Computed values

Formula	Symmetry	observed	Theory	ΔEf [eV atom⁻¹]
Ni₂MnIn	Fm-3m, #225	formation enthalpy -97.99 kJ/mol, or -0.2539 eV/atom (298 K, direct reaction calorimetry)	rVV10	-0.04